Calculated properties

α-PtTi was studied in GGA-PBEsol, where its density equals 13.37 g/cm³, its mean distance to the nearest neighbour equals 2.723 Å, its lattice constant a equals 4.570 Å, its lattice constant b equals 2.741 Å, its lattice constant c equals 4.820 Å and its mean distance from the Ti site to its 12 nearest neighbours equals 2.783 Å. In experiments on PtTi (Pmma), a = 4.55 Å (powder, X-ray diffraction, on the paper's own axes).
CuTe in P63/mmc was studied in r2SCAN+D3(BJ), where its density equals 7.920 g/cm³, its mean distance to the nearest neighbour equals 2.705 Å, its lattice constant a equals 4.172 Å, its lattice constant c equals 5.316 Å and its shortest distance from Cu to another atom equals 2.658 Å. In the lab, CuTe (vulcanite, Pmmn) shows a density of 7.1 g/cm³ (calculated from unit cell, X-ray).
Within r²SCAN, hexagonal close-packed Sn is found to have a density of 7.288 g/cm³, a mean distance to the nearest neighbour of 3.334 Å, a lattice constant a of 3.406 Å, a lattice constant c of 5.385 Å and a shortest distance from Sn to another atom of 3.334 Å. In experiments on Sn (white tin (tetragonal), I41/amd), the density is 7.31 g/cm³.
CrTaN₂ in P3m1, no. 156 (spins alternating (0001) planes) was studied in GGA-PBEsol, where its density equals 9.508 g/cm³ and its mean distance to the nearest neighbour equals 1.909 Å.
Within GGA-PBE, cubic perovskite CoSrO₃ in Pm3̄m, no. 221 (-1.6% biaxial strain in the (001) plane) is found to have a density of 5.803 g/cm³, a mean distance to the nearest neighbour of 2.056 Å, a shortest distance from Sr to its first shell of neighbours of 2.666 Å, a longest distance from Sr to its first shell of neighbours of 2.718 Å and a strain normal to the (001) plane of 2.205 %. Experiment gives unstrained CoSrO3 (perovskite, Pm-3m) a density of 5.605 g/cm³ (from unit-cell volume).
Within GGA-PBE, NbMoSe₄ in Cmmm, no. 65 is found to have a density of 6.170 g/cm³, a mean distance to the nearest neighbour of 2.536 Å, a lattice constant a of 8.898 Å, a lattice constant b of 8.949 Å, a lattice constant c of 3.412 Å and a mean distance from the Nb site to its 6 nearest neighbours of 2.576 Å.
Within GGA-PBE, PbCdSSe in R3m, no. 160 is found to have a density of 5.542 g/cm³, a mean distance to the nearest neighbour of 2.697 Å, a lattice constant a of 4.260 Å, a lattice constant c of 24.63 Å and a mean distance from the Pb site to its 4 nearest neighbours of 2.963 Å.
Ga₂InP₂Sb in P3m1, no. 156 was studied in GGA-PBEsol, where its density equals 4.951 g/cm³, its mean distance to the nearest neighbour equals 2.467 Å, its lattice constant a equals 4.061 Å, its lattice constant c equals 10.28 Å and its mean distance from the P site to its 4 nearest neighbours equals 2.445 Å.
Within GGA-PBE, Bi₂NiAu in P3̄m1, no. 164 is found to have a density of 12.09 g/cm³, a mean distance to the nearest neighbour of 2.773 Å, a lattice constant a of 4.410 Å, a lattice constant c of 5.495 Å and a mean distance from the Au site to its 8 nearest neighbours of 2.937 Å.
Bi₂Ir₂Ba in I4/mmm, no. 139 was studied in GGA-PBEsol, where its density equals 12.24 g/cm³, its mean distance to the nearest neighbour equals 2.858 Å, its lattice constant a equals 4.294 Å, its lattice constant c equals 13.83 Å and its mean distance from the Bi site to its 4 nearest neighbours equals 2.685 Å.
Within r²SCAN, B1 SiC is found to have a density of 4.074 g/cm³, a mean distance to the nearest neighbour of 2.014 Å, a lattice constant a of 4.028 Å and a shortest distance from Si to another atom of 2.014 Å. Experimentally, SiC (2H wurtzite, P63mc) has a density of 3.2 g/cm³ (single crystal, X-ray density, X-ray diffraction).
Within GGA-PBE, NbSi in Cmmm, no. 65 is found to have a density of 6.319 g/cm³, a mean distance to the nearest neighbour of 2.601 Å, a lattice constant a of 3.556 Å, a lattice constant b of 4.711 Å, a lattice constant c of 3.795 Å and a mean distance from the Nb site to its 12 nearest neighbours of 2.859 Å.
Zn₂YbSb₂ in P3̄m1, no. 164 was studied in GGA-PBEsol, where its density equals 7.480 g/cm³, its mean distance to the nearest neighbour equals 2.760 Å, its lattice constant a equals 4.405 Å, its lattice constant c equals 7.230 Å and its mean distance from the Zn site to its 4 nearest neighbours equals 2.692 Å. As measured, it has a = 4.446, c = 7.426 Å.
Within GGA-PBEsol, WZrO₅ in I4mm, no. 107 is found to have a density of 4.356 g/cm³, a mean distance to the nearest neighbour of 1.865 Å, a lattice constant a of 5.283 Å, a lattice constant c of 9.697 Å and a mean distance from the Zr site to its 5 nearest neighbours of 2.016 Å.
Within GGA-PBEsol, InHgS₂ in P6₃/mmc, no. 194 is found to have a density of 7.488 g/cm³, a mean distance to the nearest neighbour of 2.712 Å, a lattice constant a of 3.806 Å, a lattice constant c of 13.41 Å and a mean distance from the Hg site to its 6 nearest neighbours of 2.881 Å.
Within GGA-PBE, Hf₃GeO₈ in Amm2, no. 38 is found to have a density of 9.094 g/cm³, a lattice constant a of 3.607 Å, a lattice constant b of 6.945 Å and a lattice constant c of 10.73 Å.
Within GGA-PBEsol, GaScAl2O6 in I-42m is found to have a density of 4.729 g/cm³, a mean distance to the nearest neighbour of 1.894 Å, a lattice constant a of 5.161 Å, a lattice constant c of 6.976 Å and a mean distance from the Ga site to its 8 nearest neighbours of 2.308 Å.
YGa₂BN₄ in P3m1, no. 156 was studied in rev-vdW-DF2, where its density equals 5.626 g/cm³, its mean distance to the nearest neighbour equals 1.839 Å, its lattice constant a equals 3.136 Å, its lattice constant c equals 10.23 Å and its mean distance from the Y site to its 3 nearest neighbours equals 2.166 Å.
Within GGA-PBEsol, GaIn₂SbAs₂ in Cm, no. 8 is found to have a density of 5.593 g/cm³, a mean distance to the nearest neighbour of 2.559 Å, a lattice constant a of 14.28 Å, a lattice constant b of 4.299 Å, a lattice constant c of 6.092 Å and a β of the conventional cell of 115.0 °.
Zn₂SeTe in P3m1, no. 156 was studied in GGA-PBE, where its density equals 5.272 g/cm³, its mean distance to the nearest neighbour equals 2.536 Å, its lattice constant a equals 4.212 Å, its lattice constant c equals 6.915 Å and its mean distance from the Zn site to its 4 nearest neighbours equals 2.586 Å.
Al₂InSb₂As in P3m1, no. 156 was studied in GGA-PBEsol, where its density equals 4.666 g/cm³, its mean distance to the nearest neighbour equals 2.592 Å, its lattice constant a equals 4.346 Å, its lattice constant c equals 10.60 Å and its mean distance from the Sb site to its 4 nearest neighbours equals 2.684 Å.
Hf3NbO8 in Pm-3m was studied in r²SCAN, where its density equals 9.922 g/cm³, its mean distance to the nearest neighbour equals 2.172 Å, its lattice constant a equals 5.021 Å and its mean distance from the Nb site to its 8 nearest neighbours equals 2.171 Å.
Within r²SCAN, NaH2Sb3O9 in P-1 is found to have a density of 4.544 g/cm³, a mean distance to the nearest neighbour of 1.651 Å, a lattice constant a of 7.611 Å and a lattice constant b of 7.893 Å.
ZnMgS₂ in P4/mmm, no. 123 was studied in r²SCAN, where its density equals 3.786 g/cm³, its mean distance to the nearest neighbour equals 2.564 Å, its lattice constant a equals 3.626 Å, its lattice constant c equals 5.130 Å and its mean distance from the Zn site to its 6 nearest neighbours equals 2.564 Å.